formula, symmetry, case, method, remark, calculated band gap [eV], experiment
Ag₂Ni₃Zn, No. 123, -, DFT-HSE06, doubtful: it relaxed to a cell whose proportions differ from the given one's by over 8%, 0.00, -
Ti₃Au₂NiInAl₂, No. 38, on the lattice of Ti3Ir2NiInAl2, DFT-PBEsol, -, 0.00, -
GaAlN2, P4/nmm, +4.5% shear strain between [110] and [001], DFT-PBEsol, -, 1.76, -
LaScZn₂, No. 123, -, r2SCAN+SOC, -, 0.00, -
Pb₃Mg₃Se₅Te, No. 156, on the lattice of Cd3Mg3Se5Te, DFT-HSE06, -, 1.25, -
Hf₂Nb₃Mo, No. 65, -, rMGGAC, -, 0.00, -
GaAs (gallium(III) arsenide), No. 136, +1.2% biaxial strain in the (001) plane, LDA (VWN), doubtful: the gap is so narrow that the bands may be crossed or inverted, 0.14, unstrained GaAs (phase not stated): band gap 1.43 eV (near room temperature)
YWN₃, No. 26, -, DFT-HSE06, -, 2.54, -
Ba₃AlO, No. 221, on the lattice of Ba3InO, rMS-RPBEl, -, 0.00, -
GaTaO₄ (gallium tantalate), No. 65, -, PBEsol0, -, 4.24, "GaTaO4 (P2/c): band gap 4.61 eV (powder, diffuse reflectance)"
CaMg2H6, P4/mmm, "+2.4% biaxial strain in the (110) plane, other dimensions held", DD-RSH-CAM, -, 4.64, -
ZrNbCGe, P-3m1, -, DFT-HSE06, -, 0.00, -
Be4Se3S, Amm2, -, DFT-PBEsol, -, 2.59, -
half-Heusler ZrPdGe, -, -, DFT-HSE06, -, 0.91, -
AgZnSbO₄, No. 82, -, DD-r2SCANH, -, 3.42, -
MgSc₂Se₄ (magnesium scandium selenide), No. 166, -, r2SCAN+rVV10, -, 1.73, "MgSc2Se4 (Fd-3m): band gap 2.3 eV (powder, optical absorption)"
SrZn₂AlSi, No. 44, -, HSEsol, -, 0.00, -
Rb3K3TeS2Se3, R3, -, vdW-DF3-opt1, -, 0.67, -
VGeAs, No. 107, on the lattice of NbGeAs, optB88-vdW, -, 0.00, -
zinc-blende ZnS, -, +1% biaxial strain in the (110) plane, GW (G0W0 from HSE06), -, 3.77, "unstrained ZnS (sphalerite, F-43m): band gap 3.54 eV (298 K)"
Mg3CdO4, P-43m, on the lattice of Mg3ZnO4, DFT-HSE06, -, 3.74, -
Sc₂Pt₂Ni₂ZnIn, No. 115, -, optPBE-vdW, -, 0.00, -
GaAl₄N₅, No. 87, +0.5% uniaxial strain along [001], GW (G0W0 from r2SCAN), -, 5.16, -
Cs₂HgTe, No. 225, -, DD-PBE0, -, 2.61, -
GaGe, No. 8, -, HISS, -, 0.00, -
Ba₂FeAuN, No. 123, -, DFT-HSE06, -, 0.00, -
Rb2PdF5, P4/mmm, at 5 GPa, SOGGA, -, 0.00, -
Cu₂InGaS₄, No. 82, -, DFT (LDA), -, 0.35, -
B1 magnesium selenide, -, -0.75% uniaxial strain along [111], DFT-HSE06, -, 2.60, "unstrained MgSe (zinc blende, F-43m): band gap 4.05 eV (300 K)"
Ni₃AgN, No. 221, +3% biaxial strain in the (001) plane, PBEsol+DMFT, -, 0.00, -
Ti₂GeAsTe₂, No. 115, -, HSE06+D3(BJ), -, 0.00, -
W₃CrSi₂C₆, No. 156, -, DFT-HSE06, -, 0.00, -